DFT results

| compound | symmetry | system | method | remark | result | experimental value |
|---|---|---|---|---|---|---|
| SbFeO3 | R3c | - | PBEsol+DMFT | not the ground state | theoretical bandgap 3.80 eV | - |
| IrCoSi | P4/nmm | - | r²SCAN | - | lowest Γ-point phonon frequency excluding acoustic modes (imaginary reported as negative) 75.77 1/cm | - |
| Zr4NiPdP2 | Pm | - | PET-OMat-S (machine-learned potential) | - | K_0 144 GPa | - |
| ordered Mg0.25Hg0.5Zn0.25Se | R3m | - | PET-OMat-S (machine-learned potential) | - | K_0 45 GPa | - |
| rock-salt ZnO | Fm-3m | -1.5% uniaxial strain along [111], other dimensions held | PBEsol+D3(BJ) | - | total energy per atom referenced to zero strain 2.252 meV per atom; stress along the uniaxial loading direction (positive for tension) -4.775 GPa | - |
| ordered W0.5Mo0.5N | P-6m2 | on the lattice of NbMoN2 | PET-OMat-S (machine-learned potential) | doubtful: the result may have an error that comes from the set-up or the analysis | elastic stiffness constant C11 470.8 GPa; elastic stiffness constant C12 155.2 GPa; elastic stiffness constant C13 228.3 GPa; elastic stiffness constant C33 526.3 GPa | - |
| VPtS4 | P2/m | - | vdW-DF-C09 | - | net spin moment 0.17 μ_B/atom | - |
| W2NiAg | Pmm2 | at 4 GPa | DFT-LDA | - | density of electronic states g(E) within roughly 0.2 eV on either side of the Fermi level 0.714 states/eV per atom; Fermi velocity averaged over the Fermi surface 3.610 10⁵ m/s | - |
| ordered NbMn2Ge0.5Si0.5 | P4/mmm | - | PET-OMat-S (machine-learned potential) | - | volume per atom 13.2 Å3/atom | - |
| ordered Hf0.5Ti0.5O2 | Pm | - | HSEsol | - | K_0 260 GPa | Hf0.5Ti0.5O2 (columbite-type (alpha-PbO2), disordered cations, Pbcn): bulk modulus = 147 GPa (ceramic, 300 K, high-pressure x-ray diffraction) |
| Cu3AgCd2Si2S8 | C2 | - | PET-OMAD-S (machine-learned potential) | - | Voigt–Reuss–Hill shear modulus 25.80 GPa; modulus of elasticity (Hill average) 69.69 GPa; Voigt-Reuss-Hill Poisson ratio ν_VRH 0.350; polycrystalline longitudinal elastic wave velocity v_l 4.992 km/s; S-wave velocity of the polycrystalline material 2.396 km/s; θ_D from elastic constants 299.0 K | - |
| ordered Sc0.4Al0.4Ga0.2N | R-3m | - | r2SCAN+rVV10 | - | hole effective mass (harmonic mean over directions) 0.681 mₑ | - |